Calculated properties

We ran rev-vdW-DF2 on BiSbTe3 (P3m1, trigonal) (+3% [11-20] uniaxial strain) and found that its theoretical band gap is 0.00 eV. In the lab, BN (hexagonal, P63/mmc) shows a band gap of 6.4 eV (approximate). When w-boron nitride (P63mc, hexagonal) is calculated with DFT-HSE06, the theoretical band gap is 6.58 eV. When In2TeS (R-3m, rhombohedral) is calculated with PW91, the theoretical band gap is 0.00 eV. When ZrNb5CN5 (P4mm, tetragonal) (+1.6% uniaxial deformation along [001], cell otherwise fixed) is calculated with DFT-PBEsol, the theoretical band gap is 0.00 eV. We ran HSE06@PBE on Al2TeSe (R3m, rhombohedral) and found that its theoretical band gap is 1.59 eV. We ran mBJ on Sc5AlN6 (C2/m) and found that its theoretical band gap is 1.17 eV. In experiments on InAs (wurtzite, P63mc), the band gap is 0.44 eV (nanostructure, 300 K, polarized photocurrent spectroscopy). When wurtzite indium arsenide (P63mc, hexagonal) is calculated with B3PW91 (remark: doubtful: the run may have ended in a false, metastable or unconverged electronic or spin state), the theoretical band gap is 0.00 eV. When protactinium oxytribromide (PaOBr3) (C2/m, monoclinic) (applied [100]–[010] shear of +3.6%) is calculated with DFT-HSE06, the theoretical band gap is 3.14 eV. Measurements on SiO2 (P42/mnm) at ambient pressure find an optical gap of 8.75 eV (single crystal, 290 K, optical absorption threshold). We ran DFT-HSE06 on rutile-type silica (P = 9 GPa) and found that its theoretical band gap is 7.96 eV. We ran mBJ on Sc2InGaS6 (P-6m2, hexagonal) and found that its theoretical band gap is 1.27 eV. When WHfSi2O8 (Imm2) (+1% biaxial strain in the (001) plane) is calculated with GLLB-SC, the theoretical band gap is 1.30 eV. Experimentally, InGaO3 (β-Ga2O3 type, C2/m) has a band gap of 3.3 eV (approximate). We ran HSE06@PBE on InGaO3 (R32, rhombohedral) and found that its theoretical band gap is 3.22 eV. When KLaNb2O6 (P4/mmm, tetragonal) (applied [001]–[100] shear of +3.6%) is calculated with DFT-PBEsol, the theoretical band gap is 0.00 eV. We ran HSE06@PBE on CaCd2As2 (P-3m1, trigonal) and found that its theoretical band gap is 0.81 eV. Measurements on Mg3Sb2 (P-3m1) find a band gap of 0.82 eV (hexagonal). When Mg3Sb2 (P-3m1) is calculated with GW (G0W0@PBE), the theoretical band gap is 0.48 eV. In the lab, CuAlTe2 (I-42d) shows a band gap of 2.06 eV (approximate). When copper aluminum ditelluride (CuAlTe2) (R3m, rhombohedral) is calculated with DFT-PBE, the theoretical band gap is 0.00 eV. Measurements on BiNbO4 (phase not stated) find a band gap of 3.5 eV. We ran DFT-r2SCAN on bismuth niobate (BiNbO4) (Cmmm, orthorhombic) and found that its theoretical band gap is 1.69 eV. When GeSi2O6 (C2) (+3% uniaxial strain along [100], other dimensions held) is calculated with HSE06@PBE, the theoretical band gap is 6.37 eV. We ran DFT-PBEsol on Fe2CoNi (Pmma, orthorhombic) and found that its theoretical band gap is 0.00 eV. We ran DFT-r2SCAN on PZT 50/50 (Pb2ZrTiO6) (Amm2, orthorhombic) and found that its theoretical band gap is 2.64 eV. We ran mBJ on SnAl2SiO6 (R3) (on the lattice of SnAl2GeO6) and found that its theoretical band gap is 2.76 eV. When tin carbide (SnC) (P63mc, hexagonal) is calculated with PW91, the theoretical band gap is 0.92 eV. Experiment gives CdAl2S4 (tetragonal, I-4) at ambient pressure a band gap of 4.2 eV (approximate). We ran DFT-PBEsol on defect chalcopyrite cadmium thioaluminate (P = 4 GPa) and found that its theoretical band gap is 3.02 eV. When Mn2AlSb3 (P-6m2, hexagonal) (P = 9 GPa) is calculated with DFT-PBEsol, the theoretical band gap is 0.00 eV.